Simulation summary

Calculations on Sc7YN8 (C2/m, #12) with r2SCAN yield a mh* (harmonic average over directions) of 0.354 mₑ.

Calculations on LuB3O6 (C2, #5) with PBE yield a ρ_calc of 3.988 g cm⁻³, a ⟨dNN⟩ of 1.460 Å, a unit-cell edge length a of 6.201 Å and an interaxial angle β in the conventional cell of 94.33 deg.

With PBE+SOC, we obtain for cubic perovskite STO (lattice fixed to that of BaTiO3) a calculated smallest valence-to-conduction band gap at the same k-point of 1.991 eV. When unstrained SrTiO3 (perovskite, Pm-3m) is measured, the smallest direct gap is 3.75 eV (ellipsometry).

With BLYP, we obtain for Ba2SnTiO6 (P4/mmm) a mean atomic volume of 14 Å^3/atom.

Calculations on BaCd2CTe (P3m1) with LDA yield a heat of formation of 0.1 eV atom⁻¹.

Calculations on tin dioxide (SnO2) (P6_3/mmc, #194) with PET-OMat-S (machine-learned potential) yield a mean atomic volume of 29 Å^3/atom. In experiments on SnO2 (P42/mnm), the volume is 11.91 Å³/atom (diffraction).

With WC, we obtain for Ti2TaC2N (I4mm) (remark: doubtful: it includes the strain energy of another functional's geometry) a heat of formation of -1.3 eV atom⁻¹.

Calculations on La7Fe2Pb (P4/mbm, #127) with PBE yield a largest atomic spin magnetic moment of 0.000 μ_B.